DFT results

optPBE-vdW run on NiO2 (space group #186), 2D form, 4 ML finished: electron affinity (EA) = 7.4 eV
HISS run on TlSbTeO6(11-20) surface (space group #149), t_film = 7.9 Å finished: electron affinity (EA) = 4.4 eV
r²SCAN+D4 run on Sb2Te3 (space group #164), 2D form, number of layers: 1 finished: electron affinity (EA) = 4.2 eV
DFT-r2SCAN run on PbCdOCl2 (space group P21/c), (010) surface, 18.1 Å film finished: electron affinity (EA) = 3.4 eV
LAK run on ZnAlAsSe(11-20) surface (space group #160), t_film = 8.0 Å finished: electron affinity (EA) = 3.5 eV
BEEF-vdW run on In2ZrF6(010) surface (space group #12), t_film = 11.6 Å finished: electron affinity (EA) = 3.5 eV
r²SCAN+rVV10 run on Tl2PtCl5Br (space group I4mm), (100) surface, 6.9 Å film finished: electron affinity (EA) = 5.3 eV
r²SCAN+D3(BJ)-ATM run on Sr2ZnNBi (space group P21/m), (010) surface, 6.3 Å film (remark: doubtful) finished: electron affinity (EA) = 2.8 eV
DFT-PBEsol run on SnPt2O6, neutral vacant O site (VO) (next to 3 Pt) in a sheet, periodic cell with 27 atoms finished: electron affinity (EA) = 5.9 eV
r²SCAN+rVV10 run on beta-InSe, 2D form, number of layers: 1 finished: electron affinity (EA) = 4.2 eV [expt.: InSe (layered, R3m): electron affinity 4.45 eV (few layers)]
EV93 run on LaYO4(010) surface (space group #8), t_film = 4.0 Å finished: electron affinity (EA) = 1.4 eV
HISS run on Cs2LiIrBr6(11-20) surface (space group #164), t_film = 11.2 Å finished: electron affinity (EA) = 3.0 eV
HLE16 run on InSbSnS(11-20) surface (space group #160), t_film = 9.5 Å finished: electron affinity (EA) = 4.7 eV
rev-vdW-DF2 run on BaCdBiF (space group P4/nmm), (100) surface, 6.9 Å film finished: electron affinity (EA) = 2.9 eV
DFT (LDA) run on Te2As2S (space group P-1), sheet, 1 layer finished: electron affinity (EA) = 4.8 eV
vdW-DF-C09 run on YInSe3(11-20) surface (space group #161), t_film = 14.1 Å finished: electron affinity (EA) = 4.8 eV